Simulation summary

formula	symmetry	experiment	functional	remark	result
monoclinic Li2SO4·H2O	#4	density 2.06 g/cm³ (given as specific gravity)	r2SCAN meta-GGA	-	calculated density 2.08 g cm⁻³; energy above the lowest-energy combination of other phases -2 meV atom⁻¹; cohesive energy 4.24 eV/atom
ullmannite-type BiIrTe	-	BiIrTe (pyrite type, Pa-3): density 12.79 g/cm³ (298 K, X-ray density)	DFT (PBE)	-	calculated density 12.16 g cm⁻³; cohesive energy 4.30 eV/atom
rhombohedral Fe3RhY2	#166	-	r2SCAN meta-GGA	-	calculated density 7.22 g cm⁻³; cohesive energy 4.87 eV/atom; density of states at the Fermi energy 0.473 per eV per atom
tetragonal LaNi2P2	#139	volume 15.47 Å³/atom (diffraction)	r2SCAN meta-GGA	-	V/N 16.0 Å^3/atom
tetragonal Ag2AsRb	#141	-	r2SCAN meta-GGA	-	calculated density 4.73 g cm⁻³; energy above the lowest-energy combination of other phases 132 meV atom⁻¹; cohesive energy 2.52 eV/atom
HfCl2F2	I4/mmm	-	r2SCAN+rVV10	-	V/N 23.8 Å^3/atom
tetragonal Br4PdPt	#84	-	r2SCAN+rVV10	-	net magnetic moment μ 0.00 Bohr magnetons per atom
orthorhombic MoOsRe	#38	-	r2SCAN meta-GGA	-	heat of formation 0.08 eV/atom
tetragonal Co2InSc2	#127	-	r2SCAN meta-GGA	-	maximum local magnetic moment 1.45 Bohr magnetons; μ_0M_s 0.25 T; magnitude of the spin polarization at the Fermi level 41 %; min(E_non-FM) − E_FM 4 meV per magnetic atom
orthorhombic LaO4	#54	-	r2SCAN+rVV10	the magnetic order is undecided	net magnetic moment μ 0.00 Bohr magnetons per atom
orthorhombic lutetium oxyiodide (LuOI)	#59	-	r2SCAN+rVV10	-	calculated density 6.95 g cm⁻³; energy above the lowest-energy combination of other phases 58 meV atom⁻¹; cohesive energy 5.86 eV/atom
MgMnCl6	R-3	-	DFT (PBE)	-	net magnetic moment μ 0.00 Bohr magnetons per atom
orthorhombic CrNiRh	#63	-	r2SCAN meta-GGA	-	maximum local magnetic moment 2.67 Bohr magnetons; μ_0M_s 0.00 T; magnitude of the spin polarization at the Fermi level 0.0 %; min(E_non-FM) − E_FM -155 meV per magnetic atom
hexagonal InPt2Y	#194	-	DFT (PBE)	-	calculated density 11.97 g cm⁻³; energy above the lowest-energy combination of other phases -35 meV atom⁻¹; cohesive energy 5.35 eV/atom; density of states at the Fermi energy 0.59 per eV per atom
rhombohedral AlCoFe4O8	#160	-	r2SCAN+U	-	heat of formation -1.91 eV/atom
monoclinic iron orthoniobate (FeNbO4)	#12	-	r2SCAN+U	-	heat of formation -2.47 eV/atom
rhombohedral rubidium hexafluorotantalate (RbTaF6)	#166	-	DFT (PBE)	-	heat of formation -3.28 eV/atom
rhombohedral MnO3Rh	#146	-	r2SCAN+U	-	V/N 10.4 Å^3/atom
tetragonal FeGaIr2Mn6	#109	-	r2SCAN meta-GGA	-	V/N 13.7 Å^3/atom
triclinic Hg6Si3Te11	#1	-	r2SCAN meta-GGA	-	net magnetic moment μ 0.00 Bohr magnetons per atom
orthorhombic mercury(II) bromide iodide (HgIBr)	#36	-	r2SCAN+D4	-	magnitude of the lattice energy 78.0 kJ/mol; crystal lattice energy with the vdW correction omitted 50.7 kJ/mol
orthorhombic CuHfRbTe3	#63	-	r2SCAN+rVV10	-	calculated density 6.57 g cm⁻³; cohesive energy 4.10 eV/atom; density of states at the Fermi energy 0.027 per eV per atom
SiCl2	Pnma	-	r2SCAN+rVV10	-	theoretical minimum direct energy gap 2.16 eV
BaCd(CO3)2	P21/m	-	r2SCAN meta-GGA	-	V/N 13.0 Å^3/atom